Computed values

Mo1 Nb1 O4 (I-4m2) by PET-OMAD-S (machine-learned potential) => isotropic shear modulus μ (Hill approximation) 76.35 GPa, E_VRH 203.3 GPa, C11 660.2 GPa, C12 102.1 GPa, C13 42.10 GPa, C33 283.0 GPa
Co4 Mn1 (I4/m) by DFT (LDA) => computed bandgap 0.00 eV
Al12 Cr1 (Im-3), (001)-oriented surface, film thickness 3.7 Å by DFT (LDA) (remark: doubtful) => magnetic moment per atom 0.24 μB per atom
Pt8 Ta1 (I4/mmm), (001)-oriented surface, film thickness 7.8 Å by DFT (LDA) => D(E) averaged from about 0.2 eV below to about 0.2 eV above EF 1.084 states/eV per atom
In2 N1 Ni6 (P4/mmm), neutral vacant Ni site (13-fold site), 36-atom simulation cell, with respect to the elemental phases by MACE-MPA-0 (machine-learned potential) => E_f 0.62 eV
Ga8P5As3 (P1), neutral Ga vacancy (site 1 of 8), 32-atom cell, from the pure elements by PET-OMat-S (machine-learned potential) => E_f 4.00 eV
Ba1 Pd1 Sr3 (Pm-3m), Ag dopant on a Pd site, 12.5% Ag substitution by DFT (r2SCAN) => lattice parameter a 6.179 Å, ⟨d⟩ from the doped site to its 6 NNs 3.180 Å, volumetric strain based on volume per atom 1.240 %
Ag1 Au7 Sb2 Sn2 (C2/m) by DFT-PBEsol => D(E) averaged from about 0.4 eV below to about 0.4 eV above EF 0.380 states/eV per atom
Ge1 Ir4 Si3 Y2 (P-4m2), neutral Si self-interstitial, 30-atom simulation cell, with respect to the elemental phases by r2SCAN-L (remark: doubtful: it includes the strain energy of another functional's geometry) => E_f 2.49 eV
Co3 Fe1 Ni8 (P-31m) by WC => magnetic moment per atom 1.06 μB per atom
ordered Sn0.25Ge0.6875Si0.0625 (P3m1) by rSCAN => D(E) averaged from about 0.4 eV below to about 0.4 eV above EF 0.133 states/eV per atom
Cu2 Ge1 In1 La1 (P4/nmm), (100)-oriented surface, film thickness 4.3 Å by DFT (r2SCAN) => average nearest-neighbor distance ⟨dNN⟩ 2.598 Å, slab thickness between the outermost nuclei 2.386 Å, shortest interatomic distance 2.395 Å
molybdenum oxide tetrachloride (I4), P dopant on an O site, 1-in-4 replacement by HSE06+D3(BJ) (remark: doubtful) => computed widest gap in the density of states around EF 0.717 eV
Ag2 Sn1, slab model of the (100) surface, ~7 Å thick by DFT (r2SCAN) => workfunction 4.29 eV
dicobalt boride (I4/mmm) by DFT-PBEsol => magnetic moment per atom 0.43 μB per atom; vs lab value: Co2B (I4/mcm): saturation moment per atom = 0.5222 μB (single crystal, easy-axis spontaneous magnetization from Arrott-Belov plots)
Se3 Ta1 Te1 W1 (Imm2), neutral vacant W site, 24-atom supercell by rVV10 => D(E) averaged from about 0.4 eV below to about 0.4 eV above EF 0.548 states/eV per atom
caesium iodate (Pmn2_1), (100)-oriented surface, film thickness 13.1 Å by HSE12s => conduction band minimum below the vacuum level 2.12 eV
C2 Mn3 Zn1 (P6_3/mmc), neutral C-on-Zn antisite, 48-atom supercell by hybrid DFT (HSE06) => D(E) averaged from about 0.4 eV below to about 0.4 eV above EF 0.262 states/eV per atom, spin polarisation in the vicinity of the Fermi level -19.88 %, M_tot per cell 60.65 μ_B, maximum local spin moment 2.926 μ_B
Mg1 Pd4 Sc2 Sn1 (R-3m), neutral vacant Sn site, 32-atom supercell by DFT (r2SCAN) => D(E) averaged from about 0.4 eV below to about 0.4 eV above EF 0.491 states/eV per atom
H1 O2 Rb1 S1 (C2/m), Se dopant on an O site (site 2 of 3), 1-in-16 replacement by DFT-PBEsol => energy of substitution 3.67 eV
C1 Sc1 Y2 (C2/c) by HSEsol => computed bandgap 0.00 eV
Ti1 V2, slab model of the (10-10) surface, thickness ~13 Å, Nb replacing the outermost V atoms by optB88-vdW => D(E) averaged from about 0.2 eV below to about 0.2 eV above EF 1.599 states/eV per atom
As2 Ga1 In2 Sb1 (P-3m1) by MS-B86bl => D(E) averaged from about 0.4 eV below to about 0.4 eV above EF 0.470 states/eV per atom
CrPt5 (Cmmm), (010) surface, 17.5 Å film by DFT (r2SCAN) => magnetic moment per atom 0.52 μB per atom